DFT results

CdO [R3m], +2% uniaxial strain along [0001], other dimensions held by r2SCAN (remark: without LO-TO splitting) => highest Γ-point phonon frequency 455 1/cm [experiment: unstrained CdO (rocksalt, Fm-3m): highest zone-centre phonon 262 cm⁻¹ (infrared measurements)]
Ca<sub>3</sub>AlO (calcium aluminum oxide) [Pm-3m], +0.5% uniaxial strain along [110] by HSE03 (remark: doubtful: the k-mesh, or the interpolation on it, may be too coarse; without LO-TO splitting) => highest Γ-point phonon frequency 283 1/cm
In<sub>4</sub>PAs<sub>3</sub> [Pmm2] by PBEsol (remark: without LO-TO splitting) => highest Γ-point phonon frequency 303 1/cm
Pb<sub>3</sub>Zn<sub>2</sub>Se<sub>5</sub> (lead zinc selenide) [R3m] by rVV10 (remark: without LO-TO splitting) => highest Γ-point phonon frequency 225 1/cm
In<sub>5</sub>NP<sub>3</sub>As [Imm2] by SevenNet-l3i5 (machine-learned potential) (remark: without LO-TO splitting) => highest Γ-point phonon frequency 387 1/cm
CaZrN<sub>2</sub> (calcium zirconium nitride) [R-3m], at 12 GPa by r2SCAN (remark: without LO-TO splitting) => highest Γ-point phonon frequency 655 1/cm
Cd<sub>4</sub>Hg<sub>2</sub>Se<sub>2</sub>TeS<sub>3</sub> [C2], at 6 GPa by HSE06 (remark: without LO-TO splitting) => highest Γ-point phonon frequency 313 1/cm
NaLi<sub>2</sub>YP<sub>2</sub> (sodium lithium yttrium phosphide) [P-3m1] by MACE-MPA-0 (machine-learned potential) (remark: without LO-TO splitting) => highest Γ-point phonon frequency 441 1/cm
ZrPd<sub>3</sub>B (zirconium palladium boride) [Pm-3m] by PBEsol (remark: without LO-TO splitting) => highest Γ-point phonon frequency 511 1/cm
Zr2VRh [P4/mmm] by HSE06 (remark: without LO-TO splitting) => highest Γ-point phonon frequency 255 1/cm
YSH [P6<sub>3</sub>/mmc], -2% biaxial strain in the (11-20) plane by r2SCAN (remark: without LO-TO splitting) => highest Γ-point phonon frequency 1251 1/cm
Tl<sub>2</sub>ZnF<sub>4</sub> (thallium zinc fluoride) [I4/mmm] by HSEsol (remark: without LO-TO splitting) => highest Γ-point phonon frequency 399 1/cm
Nb<sub>10</sub>SnPb intermetallic [C2/m], -1.5% uniaxial strain along [100] by PBEsol (remark: without LO-TO splitting) => highest Γ-point phonon frequency 252 1/cm
stannite-type CuZn<sub>2</sub>InS<sub>4</sub>, +2.4% uniaxial strain along [110], other dimensions held by PBEsol (remark: without LO-TO splitting) => highest Γ-point phonon frequency 323 1/cm
wurtzite zinc telluride [P6<sub>3</sub>mc] by r2SCAN (remark: without LO-TO splitting) => highest Γ-point phonon frequency 177 1/cm [experiment: ZnTe (zinc blende, F-43m): highest zone-centre phonon 177 cm⁻¹ (single crystal, 300 K, off-resonance Raman)]
SrCaAl [P4/nmm], on the lattice of SrCaZn by PBEsol (remark: without LO-TO splitting) => highest Γ-point phonon frequency 216 1/cm
GaAlInB<sub>2</sub>N<sub>5</sub> [Cm] by PBEsol (remark: without LO-TO splitting) => highest Γ-point phonon frequency 987 1/cm
ScZr<sub>2</sub>MgN (scandium zirconium magnesium nitride) [P4/mmm], +2.4% biaxial strain in the (001) plane by LDA (remark: without LO-TO splitting) => highest Γ-point phonon frequency 575 1/cm
La2PdZnAs2O2 [P-4m2], +2.4% biaxial strain in the (110) plane, other dimensions held by MACE-MPA-0 (machine-learned potential) (remark: without LO-TO splitting) => highest Γ-point phonon frequency 390 1/cm
W3Cr [Cmmm] by HISS (remark: without LO-TO splitting) => highest Γ-point phonon frequency 315 1/cm
Tl<sub>2</sub>CdSnTe<sub>4</sub> (thallium cadmium tin telluride) [I-42m] by r2SCAN (remark: without LO-TO splitting) => highest Γ-point phonon frequency 182 1/cm
diiron silicide [P-3m1] by CHGNet 0.3.0 (machine-learned potential) (remark: without LO-TO splitting) => highest Γ-point phonon frequency 272 1/cm
SrPd<sub>2</sub>SiSb [I4mm] by HSE12 (remark: without LO-TO splitting) => highest Γ-point phonon frequency 270 1/cm
Br<sub>2</sub>ICl [C2/m], -3% biaxial strain in the (001) plane by HSE06+D3 (remark: without LO-TO splitting) => highest Γ-point phonon frequency 279 1/cm
InGa5P6 [R3] by GFN1-xTB (tight binding) (remark: without LO-TO splitting) => highest Γ-point phonon frequency 347 1/cm
Heusler ZrPd2Al [Fm-3m], +2% biaxial strain in the (001) plane by PBEsol (remark: without LO-TO splitting) => highest Γ-point phonon frequency 260 1/cm
K<sub>2</sub>TlPO<sub>4</sub> [I-42m] by SevenNet-l3i5+D3(BJ) (machine-learned potential) (remark: without LO-TO splitting) => highest Γ-point phonon frequency 935 1/cm
Ba<sub>2</sub>HfS<sub>4</sub> (barium hafnium sulfide) [I4/mmm], -2.25% biaxial strain in the (001) plane, other dimensions held by PBEsol (remark: without LO-TO splitting) => highest Γ-point phonon frequency 424 1/cm
Mg<sub>2</sub>HfO<sub>4</sub> (magnesium hafnium oxide) [Imma] by PBEsol (remark: without LO-TO splitting) => highest Γ-point phonon frequency 670 1/cm
SrAu<sub>2</sub>Zn<sub>2</sub> intermetallic [I4/mmm] by optPBE-vdW (remark: without LO-TO splitting) => highest Γ-point phonon frequency 141 1/cm
Cu<sub>2</sub>GeSSe<sub>2</sub> [Cmc2<sub>1</sub>], -1.2% biaxial strain in the (010) plane by PBEsol (remark: without LO-TO splitting) => highest Γ-point phonon frequency 324 1/cm
boron sulfide [Cmc2<sub>1</sub>], +0.5% uniaxial strain along [100] by r²SCAN+D3(BJ) (remark: without LO-TO splitting) => highest Γ-point phonon frequency 723 1/cm